r²SCAN run on NaCeAu2P2 (space group P-3m1) finished: reflectance at a wavelength of 450 nm = 41 %, reflectance at a wavelength of 550 nm = 43 %, reflectance at a wavelength of 633 nm = 43 %, reflectance at a wavelength of 650 nm = 43 %
r²SCAN run on CuRh3O6 (space group Cmmm) finished: enthalpy of formation = -0.83 eV/atom
r2SCAN+rVV10 run on CdSn2Br6 (space group R-3m) finished: electron density-of-states effective mass = 0.39 m_e, effective density of states in the conduction band at room temperature = 6.1e+18 cm^-3, energy difference between the first and second conduction bands = 0.11 eV, effective mass of holes = 3.6 m_e, hole density-of-states effective mass = 7.6 m_e, 300 K effective density of valence-band states NV = 5.2e+20 cm^-3
r²SCAN run on SrLa5Au6 (space group Cmmm) finished: ρλ along the worst axis = 16.5 ×10⁻¹⁶ Ω m²
r²SCAN run on SrCa2Pd (space group Cmcm) finished: shear modulus = 11.9 GPa, elastic modulus = 30.6 GPa, ν = 0.28, volumetric mass density = 3.35 g/cm^3, bulk modulus B = 22.4 GPa, elastic anisotropy index Aᵁ = 0.93
r²SCAN run on NiRu2Pt8 (space group C2/m) finished: bulk modulus B = 261 GPa
r2SCAN+rVV10 run on CaAg2InCl8 (space group P2/m) finished: convex hull distance ΔE_hull = 37 meV atom⁻¹, E_coh per atom = 3.23 eV/atom, volumetric mass density = 3.60 g/cm^3
r²SCAN run on CaAg5In7 (space group Imm2) finished: per-atom electron population of the occupied Ag(4d) states = 9.8, silver 4d band centre (filled states only, Fermi level at zero) = -5.38 eV, per-atom electron population of the occupied In(5s) states = 1.3, indium 5s band centre (filled states only, Fermi level at zero) = -5.54 eV, per-atom electron population of the occupied In(5p) states = 2.3, indium 5p band centre (filled states only, Fermi level at zero) = -3.36 eV
r²SCAN run on KLi2PbF8 (space group P-1) finished: V/N = 14.3 Å3/atom
r²SCAN run on CePu2S3 (space group P-3m1) finished: first-neighbor distance r(Pu–S) = 2.82 Å, first-neighbor distance r(Ce–S) = 2.88 Å
r2SCAN shifted to the HSE06 gap run on SrCuAs (space group P63/mmc) finished: refractive index n (λ → ∞) = 3.33, ion-clamped dielectric constant = 11.1, real refractive index (589 nm) = 4.37, static electronic birefringence = 0.555, birefringence value (Δn) at λ = 589 nm = 0.828, direct-transition absorption onset at α = 1 × 10⁴ cm⁻¹ = 0.98 eV
r2SCAN+U run on BiNiPtO6 (space group P42nm) finished: Ni spin moment magnitude (with SOC) = 1.68 μB, Pt spin moment magnitude (with SOC) = 0.24 μB
HSE run on EuCuScS3 (space group P21/m) finished: calculated minimum direct band gap = 1.05 eV; vs measured: EuCuScS3 (Cmcm): band gap 1.63 eV (powder, diffuse reflectance)
r²SCAN run on La3Co7Ni2 (space group R-3m) finished: Drude plasma energy ħΩ_p = 1.51 eV, Fermi velocity vF (rms) = 2.23 ×10⁵ m/s, product of electrical resistivity ρ and carrier mean free path λ = 53.0 ×10⁻¹⁶ Ω m², ωp,min = 0.78 eV, largest principal plasma frequency = 1.77 eV, figure of merit ρλ along the optimal transport axis = 39.8 ×10⁻¹⁶ Ω m²
r2SCAN+rVV10 run on Ba2EuI6 (space group P-62m) finished: zz component of the Ba electric-field-gradient tensor in its principal axis system = 5.78 ×10²¹ V/m², EFG asymmetry (Ba) = 0.00, magnitude of the Ba quadrupole coupling constant = 33.0 MHz, Ba NQR frequency ν_NQR (highest line) = 16.5 MHz, zz component of the Eu electric-field-gradient tensor in its principal axis system = -6.47 ×10²¹ V/m², EFG asymmetry (Eu) = 0.00
r2SCAN+rVV10 run on C6H8N2O6 (space group P-1) finished: bulk modulus B = 21 GPa
r2SCAN+rVV10 run on TmHIBr (space group R3m) finished: m* of holes parallel to the (001) plane = 0.88 m_e, m*h,∥c = 1.3 m_e
r2SCAN+rVV10 shifted to the HSE06 gap run on Cs4B2S5 (space group Cm) finished: index of refraction at 589 nm along a principal axis tilted 27° from a = 1.81, index of refraction at 589 nm for light polarized 33° from the c-axis = 1.93, nb(589 nm) = 2.01
GW (G0W0@r2SCAN) run on weberite-type Ag2ZnAlF7 finished: calculated minimum direct band gap = 5.52 eV, renormalisation factor Z at the valence-band maximum = 0.81, quasiparticle weight at the conduction band minimum = 0.86, calculated E_gap with SO coupling = 5.40 eV, calculated min. direct gap (incl. SOC) = 5.45 eV
r2SCAN+rVV10 run on KRaVS4 (space group P21/m) finished: calculated bandgap = 1.79 eV
r2SCAN+rVV10 run on K2TlPaTe4 (space group P2/m) finished: Bader volume averaged over K sites = 23.2 Å^3, Bader volume averaged over Tl sites = 31.5 Å^3, Bader volume averaged over Pa sites = 22.9 Å^3, Bader volume averaged over Te sites = 49.8 Å^3
r2SCAN+rVV10 run on CmHBr2 (space group P63/mmc) finished: total magnetic moment = 0.00 μB per formula unit
HSE run on Pb2AcFeO6 (space group R3) finished: calculated bandgap = 2.18 eV
r2SCAN+rVV10 run on C22H24Cd2N6O14 (space group P-1) finished: conduction-band mass along the layers = 8.7 m_e, electron density-of-states effective mass = 8.4 m_e, effective density of states in the conduction band at room temperature = 6.1e+20 cm^-3, energy difference between the first and second conduction bands = 0.02 eV, effective mass of holes = 23 m_e, hole effective mass parallel to the layers = 40 m_e